Q: What does PBEsol give for Rh2O3(II)-type Ga2O3 (+1% biaxial strain parallel to (100))?
A: The energy difference ΔE with respect to the unstrained lattice is 1.889 meV atom⁻¹ and the mean in-plane stress (negative in compression) is 3.173 GPa.

In the lab, InP (P63mc) shows a band gap of 1.42 eV (nanostructure, 300 K, photoluminescence).
Q: What does GW (G0W0@r2SCAN) give for wurtzite InP (P63mc) (-1.5% biaxial strain parallel to (10-10))?
A: The calculated minimum direct band gap is 1.522 eV.

Task: estimate the PBEsol result for Cs2Li2SSe (P4mm).
Answer: elastic-constant Debye temperature T_D 206.2 K

Q: What does LDA give for Ba4ClSbTe2 (I4/mmm)?
A: The V/N is 39.1 A^3/atom.

Task: estimate the MACE-MPA-0+D3(BJ) (machine-learned potential) result for ClInO3Sr2 (P4/nmm).
Answer: formation energy from the elements -2.53 eV/atom

Q: What does PBEsol give for AlAs6Ga5 (P31m)?
A: The V/N is 22.7 A^3/atom.

Task: estimate the MS1 result for In2N4ScY (Pmm2) (-1% uniaxial deformation along [001]).
Answer: energy difference ΔE with respect to the unstrained lattice 1.425 meV atom⁻¹ and longitudinal stress in uniaxial tension (+) or compression (−) -2.920 GPa

Task: estimate the PET-OMat-S (machine-learned potential) result for BeCN2 (I-42d) (under 3 GPa pressure).
Answer: V/N 9.3 A^3/atom